Formula	Space group	Case	Theory	Result	lab value
MoAs<sub>2</sub> (molybdenum diarsenide)	C2/m	(001) biaxial strain, ε = +2.4%	PET-OMAD-S (machine-learned potential)	V/N 17.0 A^3/atom	unstrained MoAs2 (C2): volume 16.77 Å³/atom (diffraction)
Ca<sub>2</sub>CrP<sub>3</sub> (calcium chromium phosphide)	P-1	-3% biaxial strain in (001), no Poisson relaxation	DFT-HSE06	DOS near E<sub>F</sub> (about ±0.4 eV) 0.187 states/eV per atom; strain energy 15.04 meV atom⁻¹; half-trace of the in-plane stress tensor (compression negative) -4.166 GPa	-
In<sub>3</sub>GaBN<sub>5</sub>	R3m	-	DFT-PBEsol	V/N 12.7 A^3/atom	-
intermetallic Nb<sub>4</sub>Mo<sub>8</sub>IrRh<sub>3</sub>	Cm	(001) biaxial strain, ε = +3%	DFT-HSE06	computed E<sub>gap</sub> 0.00 eV	-
ordered Ga<sub>0.875</sub>Al<sub>0.125</sub>Te<sub>0.25</sub>Se<sub>0.75</sub>	P3m1	+2% uniaxial deformation along [1-100]	DFT-PBEsol	directionally averaged hole effective mass (harmonic mean) 0.208 m0	-
MnFeGe (manganese iron germanide)	Pmmn	at p = 6 GPa	DFT-PBEsol	V/N 12.2 A^3/atom	-
TmCd3	Pm-3m	-	rMS-RPBEl	net spin moment 0.34 μB per atom	-
half-Heusler titanium nickel stannide	-	-	SevenNet-0 (machine-learned potential)	speed of sound (longitudinal, polycrystalline) 4.885 km s⁻¹; polycrystalline transverse sound velocity 2.216 km s⁻¹; θ<sub>D</sub> from the mean sound velocity 286.3 K	Debye temperature 417 K (calorimetric, low-temperature specific heat)
C<sub>14</sub>H<sub>8</sub>CuAs<sub>6</sub>O<sub>2</sub>	P-1	at p = 3 GPa	r2SCAN+D3(BJ)	DOS near E<sub>F</sub> (about ±0.4 eV) 0.092 states/eV per atom	-
PbSnS<sub>2</sub> (lead tin sulfide)	Amm2	(001) biaxial strain, ε = +1%	r2SCAN+rVV10	distance from tin to the furthest atom in its first coordination sphere 2.520 Å; ε<sub>zz</sub> (z normal to the (001) plane) -0.439 %	-
HfCo<sub>6</sub>Ge<sub>6</sub> (hafnium cobalt germanide)	P6/mmm	-	DFT-PBEsol	V/N 12.7 A^3/atom	-
ordered CaBiO<sub>2</sub>I<sub>0.25</sub>Br<sub>0.75</sub>	Cm	(010) biaxial strain, ε = -1%	DFT-PBEsol	conduction-band effective mass 0.63 m0	-
Sc<sub>2</sub>VAsO<sub>8</sub>	Amm2	lattice parameters set to Sc<sub>2</sub>NbVO<sub>8</sub> values	DFT-r2SCAN	directionally averaged hole effective mass (harmonic mean) 2.110 m0	-
Cu2GaAlTe2Se2	C2	-	MACE-MPA-0+D3(BJ) (machine-learned potential)	lowest Γ-point phonon frequency excluding acoustic modes (imaginary reported as negative) 49.43 1/cm	-
intermetallic NiCo<sub>2</sub>Cu<sub>2</sub>Al	Imm2	-	HSEsol	net spin moment 0.78 μB per atom	-
ordered Cs<sub>0.5</sub>Rb<sub>0.5</sub>F<sub>2</sub>	Cmmm	-	DFT-r2SCAN	DOS near E<sub>F</sub> (about ±0.4 eV) 0.722 states/eV per atom	-